Ir4YSc (F-43m, #216) | PET-MAD-S 1.6 (machine-learned potential) | formation energy: -0.85 eV per atom
L12 Pt3Zr, (001) biaxial strain, ε_∥ = +1.5%, ε_⊥ = 0 | EAM (force field) | lowest q = 0 optical phonon frequency ν_opt (minus sign if imaginary): 63.93 cm⁻¹
AuTiSi2 (P4/mmm, #123) | r2SCAN+SOC | formation energy: -0.20 eV per atom
CaMgTe2 (P-4m2) | r²SCAN | volume per atom: 38.8 Å3/atom
Li2CdI4 (P-42m) | PET-OMat-S (machine-learned potential) | C44: 7.53 GPa | ν_VRH: 0.299 | polycrystalline P-wave velocity: 2.086 km/s | polycrystalline shear wave velocity: 1.117 km/s | Debye temperature Θ_D from the average sound velocity: 110.0 K
Zr3ZnO (Pm-3m, #221) | r²SCAN | DOS within ~0.4 eV of E_F: 0.899 states/eV per atom | frequency of the highest optical mode at Γ in the computed cell: 510.4 cm⁻¹
C49 titanium disilicide | r²SCAN | DOS within ~0.2 eV of E_F: 0.248 states/eV per atom | unscreened plasma energy averaged over polarisation directions: 3.311 eV | direction-averaged ρλ: 22.00 10⁻¹⁶ Ω m²; vs experimental value: TiSi2 (Fddd): plasma energy 4.2 eV (Drude fit to optical constants)
LaGa6Zn (P4/mmm) | PBEsol | formation energy: -0.35 eV per atom
CdRbAsBr3Cl3 (P1, #1) | PBEsol | incompressibility: 14 GPa
MgZnSn2As4 (I-4) | r²SCAN | lowest q = 0 optical phonon frequency ν_opt (minus sign if imaginary): 65.31 cm⁻¹
ordered Ga0.5Al0.5As (P3m1, #156), biaxial ε_∥ = +0.5%, (0001) plane | r²SCAN | calculated minimum direct band gap: 1.132 eV
Li2MgBr4 (Cmmm), +2.25% shear strain between [100] and [001] | vdW-DF3-opt1 | calculated bandgap energy: 4.52 eV
RaAuTeF (P4/nmm) | mBJ | calculated bandgap energy: 0.93 eV
CuS (F-43m) | PBEsol | ρ_calc: 4.717 g/cm^3 | average distance from each atom to its closest neighbor: 2.219 angstrom | lattice constant a: 5.125 angstrom | average nearest-neighbor distance at the 4-coordinate Cu site: 2.219 angstrom; vs experimental value: CuS (hexagonal, P63/mmc): density 4.6 g/cm³ (298 K); CuS (zincblende, F-43m): a = 5.387 Å (film, electron diffraction)
YCsSe2 (P-3m1, #164) | HSE06 | calculated bandgap energy: 2.84 eV
NiRh2Sb (I4/mmm, #139) | r²SCAN | net magnetic moment μ: 0.27 μB per atom
Ba4N2BrI (R-3m) | LDA | formation energy: -1.46 eV per atom
PbSc4Ge3 (Cm, #8) | PET-OMAD-S (machine-learned potential) | G_VRH: 47.56 GPa | isotropic Young's modulus in the Voigt–Reuss–Hill (VRH) scheme: 120.5 GPa | frequency of the highest optical mode at Γ in the computed cell: 273.0 cm⁻¹ | enthalpy of mixing ΔH_mix from the Cmcm end members ScPb and ScGe: 71.68 meV/atom | ν_VRH: 0.267 | polycrystalline P-wave velocity: 4.890 km/s
Ga2Zn5S8 (I-4m2, #119) | PET-OMat-S (machine-learned potential) | C44: 44.83 GPa | ν_VRH: 0.264 | polycrystalline P-wave velocity: 5.057 km/s | polycrystalline shear wave velocity: 2.863 km/s | Debye temperature Θ_D from the average sound velocity: 344.7 K
In4PNSb2 (R3m) | r²SCAN | formation energy: 0.03 eV per atom
NbOsBi (F-43m) | HSE12 | calculated minimum direct band gap: 2.369 eV | G_VRH: 69.23 GPa | isotropic Young's modulus in the Voigt–Reuss–Hill (VRH) scheme: 185.7 GPa | C11: 301.9 GPa | C12: 141.1 GPa | C44: 62.66 GPa
InMgTlI2Br4 (C2, #5) | PBEsol | polycrystalline shear wave velocity: 1.155 km/s | Debye temperature Θ_D from the average sound velocity: 118.0 K
Ti2Ba3S7 (I4/mmm, #139), 2 GPa | optB88-vdW | volume per atom: 23.9 Å3/atom
Cu2AlSi (Fm-3m) | TM | calculated bandgap energy: 0.00 eV
WTa2HfO10 (P4mm, #99) | r2SCAN+rVV10 (remark: doubtful) | directionally averaged hole effective mass (harmonic mean): 0.595 mₑ
sodium hexafluoroantimonate (NaSbF6) (R-3, #148) | PBE0@PBE | calculated minimum direct band gap: 8.572 eV
TiNb5Fe4Pd2 (I4/mmm) | r²SCAN | volume per atom: 14.5 Å3/atom
AlZn2PN4 (I-4, #82) | TASK | directionally averaged hole effective mass (harmonic mean): 1.165 mₑ
Pt10TaHf (C2/m, #12), biaxial ε_∥ = -2%, (001) plane | PBEsol | DOS within ~0.4 eV of E_F: 0.727 states/eV per atom | mean in-plane normal stress in the tension-positive convention: -7.078 GPa
magnesium acetylide (MgC2) (P42/mnm, #136), biaxial ε_∥ = -0.5%, (001) plane | HSE06 | calculated bandgap energy: 3.78 eV
Zn2IrMg (I4/mmm, #139) | WC+SOC | DOS within ~0.2 eV of E_F: 0.364 states/eV per atom | average band velocity magnitude at E_F: 6.457 10⁵ m/s
ordered Si0.1Ge0.9 (R3m, #160) | r²SCAN (remark: without LO-TO splitting) | top zone-centre optical mode: 397 cm⁻¹